rubidium niobate (RbNbO3) in R3m, No. 160 | evGW0@r2SCAN | theoretical band gap 4.4 eV
Rb2AgF3 in Immm, No. 71 | HSE06 | theoretical band gap 4.1 eV
Nb5Fe in Cmmm, on the lattice of V5Fe | SCAN | theoretical band gap 0.0 eV
strontium sulphate (SrSO4) in I4_1/amd, No. 141 | EV93 | theoretical band gap 6.4 eV
CdZn4S4Te in R3m, No. 160 | LDA | theoretical band gap 0.0 eV
In3GaTe2Se2 in R3m, +1.5% shear strain between [1-100] and [11-20] | rVV10 (remark: doubtful: the gap is so narrow that the bands may be crossed or inverted) | theoretical band gap 0.1 eV
GaAlTe2Se in Cm | HSE06 | theoretical band gap 0.7 eV
ZnAu3 in Pm-3m | HSEsol | theoretical band gap 0.0 eV
VNi2Si2 in I4/mmm | r²SCAN | theoretical band gap 0.0 eV
InGaSb2 in P3m1 | LDA | theoretical band gap 0.0 eV [lab value: Ga0.5In0.5Sb (alloy, F-43m): band gap = 0.34 eV]
barium trisulfide (BaS3) in P-42_1m, No. 113, +0.5% biaxial strain parallel to (001) | HSE06 | theoretical band gap 2.5 eV [lab value: BaS3 (P-421m): band gap = 2.6 eV (film, 295 K, optical transmission)]
CuInSiS4 in I-4 | optB88-vdW | theoretical band gap 1.4 eV
L12 trinickel aluminide | HISS | theoretical band gap 0.0 eV [lab value: band gap = 0 eV (Cu3Au type, a metal, no gap)]
CaMg2S3 in Immm, No. 71 | ωB97X | theoretical band gap 8.9 eV
ordered Zn0.8Cd0.2S in I-4m2, No. 119 | mBJ | theoretical band gap 3.3 eV [lab value: Zn0.8Cd0.2S (alloy, F-43m): band gap = 3.25 eV (film, 190 nm, optical absorption)]
K2CrO2 in P-3m1 | BLYP | theoretical band gap 0.0 eV